PET-OMat-S (machine-learned potential) run on tetragonal FeTl₃ (P4₂/mnm) finished: formation energy = 0.29 eV per atom
GGA-PBEsol run on cubic Ti₃Cr₅ (Im3̄m), in the V₃Cr₅ lattice finished: net magnetic moment μ = 0.00 Bohr magnetons per atom
GGA-PBEsol run on EuNiGa6 (P4/mmm) finished: calculated density = 7.506 g/cc, average nearest-neighbour interatomic distance = 2.536 Å, lattice constant a = 4.188 Å, c = 7.934 Å, mean Eu-site bond distance (CN = 16) = 3.293 Å
r2SCAN+rVV10 run on 2H-WSe₂ (P6₃/mmc), shear strain of +3.38% between the [112̄0] and [11̄00] directions finished: hole conductivity effective mass (directional harmonic mean) = 0.826 m₀, energy difference ΔE with respect to the unstrained lattice = 5.883 meV per atom, shear stress τ = 2.683 GPa [experiment: WSe2 (2H (Bernal-stacked) bilayer, P63/mmc): hole mass = 0.38 m_e (few layers, 2 layers, scanning SET compressibility)]
GGA-PBEsol run on B20 PtAl (P213), +1.5% uniaxial strain along [110] finished: D(E) averaged from about 0.2 eV below to about 0.2 eV above E_F = 0.204 states/eV per atom, energy difference ΔE with respect to the unstrained lattice = 2.085 meV per atom, σ (uniaxial, tension positive) = 3.022 GPa
optB88-vdW run on monoclinic ZrNi₃Ge₂Si₂ (Pm), shear strain of +3.6% between the [010] and [100] directions finished: D(E) averaged from about 0.2 eV below to about 0.2 eV above E_F = 0.391 states/eV per atom
MACE-MPA-0 (machine-learned potential) run on tetragonal Zr₅NiZn₄ (P4/mmm), +1.6% equibiaxial strain in (001) finished: energy difference ΔE with respect to the unstrained lattice = 2.894 meV per atom, mean in-plane stress σ_∥ (positive = tensile) = 1.607 GPa
WC+SOC run on trigonal CaAg₂S₂ (P3̄m1), at a pressure of 20 GPa finished: electron band mass = 0.19 m₀
HSE run on rhombohedral Ca₄ZnPb₂ (R3̄m) finished: theoretical E_gap = 0.00 eV
HSE run on delafossite AgAlO₂ (R3̄m), uniaxial strain ε = -0.75% along [112̄0] finished: theoretical lowest direct band-gap energy E_dir = 4.160 eV, median energy of optical transitions = 6.883 eV, energy difference ΔE with respect to the unstrained lattice = 0.681 meV per atom, σ (uniaxial, tension positive) = -2.148 GPa
WC run on orthorhombic TiSi (Cmmm), uniaxial strain ε = +1% along [001] finished: D(E) averaged from about 0.2 eV below to about 0.2 eV above E_F = 0.547 states/eV per atom, average v_F = 4.288 10⁵ m/s
MACE-MPA-0 (machine-learned potential) run on tetragonal NbFeBC (P4/nmm) finished: elastic stiffness coefficient c44 = 71.93 GPa, Poisson's ratio ν_H in the Hill approximation = 0.305, v_L (polycrystal) = 6.610 km s⁻¹, S-wave velocity of the polycrystalline material = 3.499 km s⁻¹, Debye temperature from elastic constants = 538.5 K
SevenNet-0 (machine-learned potential) run on tetragonal HfMgTi₂As₂ (I4mm) finished: bulk elastic modulus = 124 GPa
rVV10 run on C4H6Cl10Sn4 (P-1) finished: formation energy = -0.57 eV per atom
GGA-PBEsol run on monoclinic BiNbO₄ (C2/c), -1.5% equibiaxial strain in (010) finished: atomic volume = 12.8 Å^3/atom [experiment: unstrained BiNbO4 (P-1): volume = 13.55 Å³/atom (diffraction)]
rev-vdW-DF2 run on hexagonal ordered TiSe₁.₅Te₀.₅ (P6̄m2), uniaxial strain ε = +1.2% along [0001] finished: D(E) averaged from about 0.4 eV below to about 0.4 eV above E_F = 0.676 states/eV per atom, energy difference ΔE with respect to the unstrained lattice = 0.224 meV per atom, σ (uniaxial, tension positive) = 0.417 GPa